Calculated properties

C (carbon) in Fmmm, no. 69, uniaxially strained by +2% along [100] by rev-vdW-DF2 -> a-axis length 2.516 Å, unit-cell edge length b 4.255 Å, unit cell dimension c 6.675 Å, mass density 2.233 g/cc, average distance from each atom to its closest neighbor 1.423 Å, minimum first-shell coordination distance d_min of C 1.423 Å [lab value: C (Fmmm): a = 2.456, b = 4.254, c = 6.696 Å (diffraction, on the paper's own axes); unstrained C (hexagonal diamond (lonsdaleite, 2H), P63/mmc): density = 3.52 g/cm³ (theoretical density from lattice constants)]
Ga2NAs in P3m1, no. 156, uniaxially strained by -1% along [11-20] by DFT (PBE) -> average Poisson strain 0.272 %
V2AlGaO6 in R3 by DFT (PBEsol) -> a-axis length 4.909 Å, unit cell dimension c 13.69 Å, mass density 5.137 g/cc, average distance from each atom to its closest neighbor 1.905 Å
B1 barium sulfide, ε_biax = +0.5% in the (001) plane by HSE06@PBE -> theoretical bandgap energy 3.05 eV [lab value: unstrained BaS (rock salt, Fm-3m): band gap = 3.78 eV (indirect)]
Co7Cu3 in Amm2, no. 38, uniaxially strained by +1% along [010] by DFT (PBEsol) -> V/N 10.7 Å3/atom
NiPt3Si4 in I4mm by MACE-MPA-0 (machine-learned potential) -> lowest optical phonon frequency at Γ (imaginary shown as negative) 66.84 1/cm
Ti in P6/mmm, at 3 GPa by DFT (PBE) -> ρλ product along [001] 15.59 10⁻¹⁶ Ω m²
InGaNAs in P3m1, no. 156 by DFT (r2SCAN) -> D(E) averaged from about 0.2 eV below to about 0.2 eV above EF 0.221 states/eV per atom
YSc2N3 in C2/m, no. 12, ε_biax = +0.5% in the (001) plane by MACE-MPA-0+D3(BJ) (machine-learned potential) -> lowest optical phonon frequency at Γ (imaginary shown as negative) 171.3 1/cm
Pb2AlNbO6 in Pmm2, no. 25 by DFT (r2SCAN) -> theoretical bandgap energy 1.95 eV
Sn4Ge9Si3 in Cm, no. 8 by MACE-MPA-0 (machine-learned potential) -> K0 59 GPa
RuWO5 in I4mm, no. 107, +2.25% [100]/[001] shear strain by DFT (r2SCAN) -> D(E) averaged from about 0.2 eV below to about 0.2 eV above EF 0.359 states/eV per atom, spin polarisation in the vicinity of the Fermi level -41.17 %, highest spin moment of any atom 0.747 μ_B
MgCu2Se2 in P-4m2, no. 115 by PET-MAD-S 1.6 (machine-learned potential) -> lowest optical phonon frequency at Γ (imaginary shown as negative) 71.72 1/cm
Li2CaMgP2O8 in P-3, no. 147 by SevenNet-0 (machine-learned potential) -> Hill-averaged shear modulus GH 38.86 GPa, Young's modulus (Voigt–Reuss–Hill average) 101.3 GPa, c11 144.6 GPa, c12 74.02 GPa, c13 51.50 GPa, c33 134.8 GPa
InAlPAs in Pmm2, no. 25, under biaxial strain of +1.5% in the (001) plane, other dimensions fixed by DFT (PBEsol) -> E_strain 5.046 meV/atom, half-trace of the in-plane stress tensor (compression negative) 2.201 GPa
FeNiB in Fmmm, no. 69, uniaxially strained by +3% along [001] by DFT (PBEsol) -> longest center-to-vertex distance in the Fe coordination polyhedron 2.720 Å, average Poisson strain -1.020 %
CdZnS2 in P3m1, no. 156, uniaxially strained by +2% along [11-20] by DFT (PBE) -> reciprocal of the direction-averaged inverse hole effective mass 0.393 m_0, E_strain 1.506 meV/atom, uniaxial stress (tension positive) 1.179 GPa
MoGeSi in P21/m, +2% uniaxial strain along [100] by DFT (PBE) -> V/N 15.3 Å3/atom
Pb2GeSTe2 in P3m1, no. 156 by DFT (PBEsol) -> V/N 28.2 Å3/atom
FeCo6Ni in Pm, no. 6 by PET-OMat-S (machine-learned potential) -> lowest optical phonon frequency at Γ (imaginary shown as negative) 100.0 1/cm
α-alumina, ε_biax = -3.6% in the (0001) plane by GLLB-SC -> conduction-band effective mass 0.44 m_0
HfPtS4 in P2/m, no. 10, ε_biax = -0.8% in the (001) plane by GLLB-SC -> reciprocal of the direction-averaged inverse hole effective mass 0.590 m_0
Nb3WCo12 in P4/mmm, no. 123 by PET-OMat-S (machine-learned potential) -> lowest optical phonon frequency at Γ (imaginary shown as negative) 128.8 1/cm
Ba2LaFe3O9 in P-3m1 by SCAN -> theoretical bandgap energy 0.00 eV
Cd3ZnS4 in P3m1, no. 156 by DFT (PBE) -> E_form -0.65 eV/atom
LuPd4P2 in P42/mnm, no. 136 by SevenNet-l3i5 (machine-learned potential) -> V/N 16.2 Å3/atom
Cd4S2SeTe in P3m1, no. 156 by hybrid DFT (HSE06) -> theoretical bandgap energy 0.83 eV
Ti2MoN3 in P-3m1, no. 164 by DFT (LDA) (remark: doubtful: it includes the strain energy of another functional's geometry) -> E_form -1.62 eV/atom
Pb2HfSnO6 in R3m, no. 160 by DFT (PBE) -> theoretical minimum direct band gap 2.991 eV
MgSiN2 (magnesium silicon nitride) in P3m1, no. 156 by DFT (LDA) -> V/N 10.6 Å3/atom
WMo3SSe7, nanosheet, +2% equibiaxial in-plane strain by SevenNet-0 (machine-learned potential) -> E_strain 10.22 meV/atom, avg. in-plane σ2D (tension > 0) 2.499 N/m
CsGeI2Br in C2, no. 5 by PET-OMat-S (machine-learned potential) -> V/N 40.9 Å3/atom